Simulation summary

| compound | space group | system | measured | method | remark | result |
|---|---|---|---|---|---|---|
| trigonal CdZnSSe | P3m1 | - | - | DFT (PBEsol) | without LO-TO splitting | top optical phonon 298 cm⁻¹ |
| orthorhombic TaSi | Cmmm | - | - | r2SCAN meta-GGA | - | density of states within about 0.2 eV of the Fermi level 0.390 states/eV per atom |
| InBi3Te3 | R3m | +2% biaxial strain in the (0001) plane | - | GFN1-xTB (tight binding) | - | volume 31 Å³ per atom |
| Au | Fm-3m | - | C44 42 GPa (fcc, 298 K), Poisson's ratio 0.42 (fcc), longitudinal speed of sound 3240 m/s, or 3.24 km/s (293 K, hard-drawn), transverse speed of sound 1.19 km/s (polycrystal), Debye temperature 165 K (compiled low-temperature limit) | r2SCAN meta-GGA | - | elastic constant C44 29.86 GPa; Poisson's ratio (Hill average) 0.436; longitudinal speed of sound in a polycrystal 3.151 km/s; transverse speed of sound in a polycrystal 1.064 km/s; elastic Debye temperature 138.0 K |
| rhombohedral MnO | R3̄m | -1% (0001) biaxial strain | - | r2SCAN meta-GGA | - | mean electron mass 0.33 electron masses |
| orthorhombic KTlAl₂F₈ | Cmmm | -1% (001) biaxial strain | - | HSE06@PBE | - | theoretical smallest direct gap 7.207 eV |
| BiScTe₃ | - | nanosheet | - | DFT (PBEsol) | - | theoretical smallest direct gap 0.582 eV |
| orthorhombic HfTiO₄ | Pmn2₁ | uniaxial [010] strain of +1.5% | - | CHGNet 0.3.0 (machine-learned potential) | - | volume 18 Å³ per atom |
| InGaZnO4 | R3m | -1% uniaxial strain along [11-20] | - | PET-MAD-S 1.6 (machine-learned potential) | - | energy relative to the unstrained cell 0.607 meV/atom; uniaxial stress, positive in tension -1.688 GPa |
| tetragonal LaReZn₂ | P4/mmm | - | - | WC | doubtful | density of states within about 0.2 eV of the Fermi level 0.561 states/eV per atom |
| hexagonal RuIr | P6̄m2 | - | - | DFT (PBE) | - | lattice constant a 2.736 Å; lattice constant c 4.364 Å; density 17.22 g/cm³; mean distance to the nearest neighbour 2.693 Å; shortest distance from Ru to its first shell of neighbours 2.693 Å; longest distance from Ru to its first shell of neighbours 2.736 Å |
| rhombohedral Fe₄PtNi₂ | R3̄m | - | - | DFT (PBE) | - | volume 12 Å³ per atom |
| TaWReAsP2 | Cm | - | - | MACE-MPA-0 (machine-learned potential) | - | lowest optical phonon at the zone centre (negative if imaginary) -50.21 cm⁻¹ |
| trigonal PtS₂ | P3̄m1 | - | PtS2 (P-3m1): highest zone-centre phonon 343 cm⁻¹ (film, Raman) | DFT-LDA | without LO-TO splitting | top optical phonon 336 cm⁻¹ |
| FeCoB2 | I-4m2 | - | - | PET-OMat-S (machine-learned potential) | - | volume 8 Å³ per atom |
| Cu2PdSn | Fm-3m | - | - | DFT (PBEsol) | - | energy of formation -0.2 eV per atom |
| rhombohedral Na₂ReMoO₆ | R3̄ | - | - | DFT (PBE) | - | lattice constant a 5.490 Å; lattice constant c 13.46 Å; density 6.015 g/cm³; mean distance to the nearest neighbour 2.080 Å; shortest distance from Re to its first shell of neighbours 1.932 Å; longest distance from Re to its first shell of neighbours 1.932 Å |
| B2 NiAl | Pm3̄m | - | bulk modulus 158 GPa | DFT (PBEsol) | doubtful | bulk modulus 174 GPa |
| YGaN2 | Pmc21 | - | - | DFT (PBEsol) | - | density 5.456 g/cm³; mean distance to the nearest neighbour 2.018 Å; lattice constant a 3.501 Å; lattice constant b 6.282 Å; lattice constant c 5.166 Å; mean distance from the Y site to its 4 nearest neighbours 2.251 Å |
| cubic LiCuS | F4̄3m | under an applied pressure of 8 GPa | - | DFT (PBEsol) | without LO-TO splitting | top optical phonon 447 cm⁻¹ |
| cubic AuAgMg₂ | Fm3̄m | - | - | PBE+D3(BJ) | - | volume 17 Å³ per atom |
| Ni4SiGe3 | Pm | -0.75% biaxial strain in the (010) plane | - | DFT (PBEsol) | - | lattice constant a 5.240 Å; lattice constant b 3.439 Å; lattice constant c 5.652 Å; density 7.837 g/cm³; mean distance to the nearest neighbour 2.305 Å; shortest distance from Si to its first shell of neighbours 2.256 Å |
| A15 V₃Ga | - | uniaxial [001] strain of +0.75% | - | DFT (PBE) | - | volume 14 Å³ per atom |
| orthorhombic SnGeO₄ | Cmmm | +0.75% shear deformation between [100] and [001] | - | DFT (PBE) | without LO-TO splitting | top optical phonon 728 cm⁻¹ |
| InGaAlAs3 | Cm | +0.5% uniaxial strain along [001] | - | PBEsol+D3 | - | hole mass (harmonic mean over directions) 0.108 m_e |
| T-phase BiFeO₃ | - | - | BiFeO3 (perovskite): saturation moment per atom 0.01 μB (in a saturating field, 5 K, weak ferromagnetism of canted antiferromagnet, epitaxial film, SQUID magnetometry) | PW91 | not the ground state | net moment 1.0 μB per atom |
| tetragonal Al₅PAs₄ | I4̄ | -4.5% (001) biaxial strain | - | HSE06@PBE | - | theoretical band gap 1.7 eV |
| tetragonal In₃GaAl₂Sb₆ | P4̄m2 | +2% (001) biaxial strain | - | r2SCAN meta-GGA | - | lowest optical phonon at the zone centre (negative if imaginary) 32.08 cm⁻¹ |
| Ge11Sn3 | Cm | - | - | PET-OMAD-S (machine-learned potential) | - | lowest optical phonon at the zone centre (negative if imaginary) 44.53 cm⁻¹ |
| rhombohedral PdCoNi₆ | R3̄m | under an applied pressure of 5 GPa | - | DFT (PBEsol) | - | lattice constant a 3.938 Å; lattice constant c 19.36 Å; density 9.916 g/cm³; mean distance to the nearest neighbour 2.355 Å; shortest distance from Ni to its first shell of neighbours 2.321 Å; longest distance from Ni to its first shell of neighbours 2.907 Å |
| SnPtSe₄ | - | nanosheet | - | PET-OMAD-S+D3(BJ) (machine-learned potential) | - | lowest optical phonon at the zone centre (negative if imaginary) 74.38 cm⁻¹ |
| AuAlO2 | R-3m | - | - | DFT (PBE) | without LO-TO splitting | top optical phonon 674 cm⁻¹ |